Ca1 Ga4 O7 (No. 15) by r2SCAN -> shear modulus 36.7 GPa, modulus of elasticity in tension 99.3 GPa, Poisson's ratio (μ) 0.35, ρ 4.41 g/cc, bulk modulus 113 GPa, universal anisotropic index 1.1
CaCO3 (P321) by r2SCAN -> shear modulus 27.5 GPa, modulus of elasticity in tension 74.4 GPa, Poisson's ratio (μ) 0.35, ρ 2.70 g/cc, bulk modulus 80.3 GPa, universal anisotropic index 2.4 [measured: CaCO3 (calcite I, R-3c): bulk modulus = 69.5 GPa (300 K, high-pressure powder XRD); CaCO3 (calcite, R-3c): shear modulus = 32 GPa (isotropic polycrystal average), Young's modulus = 85 GPa, Poisson's ratio = 0.32 (isotropic polycrystal average), density = 2.7 g/cm³]
Sb3 Sc1 Y2 (No. 12) by r2SCAN+rVV10 -> shear modulus 40.7 GPa, modulus of elasticity in tension 102 GPa, Poisson's ratio (μ) 0.25, ρ 5.79 g/cc, bulk modulus 67.4 GPa, universal anisotropic index 1.1
Cr2 Ni1 Pd9 (No. 123) by r2SCAN -> shear modulus 60.5 GPa, modulus of elasticity in tension 162 GPa, Poisson's ratio (μ) 0.34, ρ 10.7 g/cc, bulk modulus 173 GPa, universal anisotropic index 1.2
Ga2 Mg1 Pt3 (No. 191) by r2SCAN -> shear modulus 68.7 GPa, modulus of elasticity in tension 179 GPa, Poisson's ratio (μ) 0.30, ρ 11.7 g/cc, bulk modulus 151 GPa, universal anisotropic index 0.60
Ag1 C2 Fe1 O6 (No. 148) by r2SCAN+U -> shear modulus 33.4 GPa, modulus of elasticity in tension 88.8 GPa, Poisson's ratio (μ) 0.33, ρ 4.34 g/cc, bulk modulus 76.1 GPa, universal anisotropic index 2.4
HfTiBi4 (I422) by r2SCAN+rVV10 -> shear modulus 37.1 GPa, modulus of elasticity in tension 97.0 GPa, Poisson's ratio (μ) 0.31, ρ 11.8 g/cc, bulk modulus 83.1 GPa, universal anisotropic index 0.57
Ga4 La1 Pd6 (No. 187) by r2SCAN -> shear modulus 42.1 GPa, modulus of elasticity in tension 115 GPa, Poisson's ratio (μ) 0.36, ρ 9.56 g/cc, bulk modulus 139 GPa, universal anisotropic index 0.11